r2SCAN+D3(BJ) run on SnHf2S2Se4 (No. 156) (remark: without LO-TO splitting) finished: highest Γ-point phonon frequency = 331 cm-1
MACE-MPA-0 (machine-learned potential) run on D022 Al3Ta (No. 139) (remark: without LO-TO splitting) finished: highest Γ-point phonon frequency = 366 cm-1
DFT (PBEsol) run on ZnSrC2O6 (No. 148), under biaxial strain of +1.5% in the (10-10) plane (remark: without LO-TO splitting) finished: highest Γ-point phonon frequency = 1400 cm-1
DFT-LDA run on phi-In2Ag, under biaxial strain of -4.5% in the (110) plane (remark: without LO-TO splitting) finished: highest Γ-point phonon frequency = 246 cm-1
r2SCAN meta-GGA run on gamma′-AlNi3, under biaxial strain of +3.6% in the (110) plane (remark: without LO-TO splitting) finished: highest Γ-point phonon frequency = 343 cm-1
DFT-LDA run on Sr2Ge (Fm-3m) (remark: without LO-TO splitting) finished: highest Γ-point phonon frequency = 123 cm-1
r2SCAN meta-GGA run on K4H2ClBr (P2/m), at 4 GPa (remark: without LO-TO splitting) finished: highest Γ-point phonon frequency = 781 cm-1
HISS run on Cu2ThK2S4 (No. 12) (remark: without LO-TO splitting) finished: highest Γ-point phonon frequency = 316 cm-1
r2SCAN meta-GGA run on AlCo3W2 (No. 65), in the Ti2Co3Al lattice (remark: without LO-TO splitting) finished: highest Γ-point phonon frequency = 359 cm-1
DFT (PBEsol) run on Sn2Pb3Si3 (Cmm2), +1% biaxial strain in the (001) plane (remark: without LO-TO splitting) finished: highest Γ-point phonon frequency = 363 cm-1
PET-MAD-S 1.6 (machine-learned potential) run on Sr2Li3NaTe4 (No. 8) (remark: without LO-TO splitting) finished: highest Γ-point phonon frequency = 318 cm-1
r2SCAN meta-GGA run on Sn2SrBaN4 (No. 82), -0.5% [110] uniaxial strain (remark: without LO-TO splitting) finished: highest Γ-point phonon frequency = 677 cm-1
r2SCAN+rVV10 run on Pd2Se2IBr3 (Pm) (remark: without LO-TO splitting) finished: highest Γ-point phonon frequency = 248 cm-1
r2SCAN meta-GGA run on CdNaPO4 (No. 82), under biaxial strain of +1.5% in the (100) plane (remark: without LO-TO splitting) finished: highest Γ-point phonon frequency = 1015 cm-1
SG4 run on Mg2NaRbAs2 (No. 99) (remark: without LO-TO splitting) finished: highest Γ-point phonon frequency = 300 cm-1
DFT (PBEsol) run on Cu2InLaO4 (No. 164) (remark: without LO-TO splitting) finished: highest Γ-point phonon frequency = 704 cm-1
Stillinger-Weber (force field) run on ordered Hg0.2Zn0.8Te (No. 44) (remark: without LO-TO splitting) finished: highest Γ-point phonon frequency = 275 cm-1
DFT (PBEsol) run on ordered Si0.5Ge0.5 (No. 156), under biaxial strain of +3% in the (0001) plane (remark: without LO-TO splitting) finished: highest Γ-point phonon frequency = 392 cm-1; vs experiment: Si0.5Ge0.5 (diamond-type random alloy, Fd-3m): highest zone-centre phonon 490 cm⁻¹ (film, 300 K, Raman scattering)
r2SCAN meta-GGA run on AlPd3 (No. 221), in the Pd3In lattice (remark: without LO-TO splitting) finished: highest Γ-point phonon frequency = 178 cm-1
vdW-DF-cx run on WRu2Zn (Fm-3m), at 10 GPa (remark: without LO-TO splitting) finished: highest Γ-point phonon frequency = 262 cm-1
HSE06+D3(BJ) run on ScGeTe3 (No. 162) (remark: without LO-TO splitting) finished: highest Γ-point phonon frequency = 314 cm-1
r2SCAN meta-GGA run on NbLuGe4 (No. 38) (remark: without LO-TO splitting) finished: highest Γ-point phonon frequency = 241 cm-1
MACE-MPA-0 (machine-learned potential) run on AlAu2Zn (No. 123) (remark: without LO-TO splitting) finished: highest Γ-point phonon frequency = 191 cm-1
PET-OMAD-S (machine-learned potential) run on TiYGe (No. 129) (remark: without LO-TO splitting) finished: highest Γ-point phonon frequency = 260 cm-1
SevenNet-0 (machine-learned potential) run on SnLaZn (No. 139) (remark: without LO-TO splitting) finished: highest Γ-point phonon frequency = 127 cm-1
DFT (PBEsol) run on ordered SnSe0.8Te0.2 (No. 166), in the Pb5Se4Te lattice (remark: without LO-TO splitting) finished: highest Γ-point phonon frequency = 136 cm-1
optB88-vdW run on rocksalt InN, under biaxial strain of -0.8% in the (110) plane (remark: without LO-TO splitting) finished: highest Γ-point phonon frequency = 266 cm-1; vs experiment: InN (F-43m): highest zone-centre phonon 457 cm⁻¹ (film, Raman scattering)
DFT (PBEsol) run on hexagonal ErSi2 (remark: not the ground state; without LO-TO splitting) finished: highest Γ-point phonon frequency = 450 cm-1
DFT (PBEsol) run on CdMgSSe (No. 186) (remark: without LO-TO splitting) finished: highest Γ-point phonon frequency = 333 cm-1
DFT (PBEsol) run on La2Pt2O3N (Fmmm) (remark: without LO-TO splitting) finished: highest Γ-point phonon frequency = 796 cm-1
PET-OMAD-S (machine-learned potential) run on Al5InSb6 (No. 156), in the InGa5Sb6 lattice (remark: without LO-TO splitting) finished: highest Γ-point phonon frequency = 320 cm-1
r2SCAN meta-GGA run on TaGaBa2O6 (No. 123) (remark: without LO-TO splitting) finished: highest Γ-point phonon frequency = 712 cm-1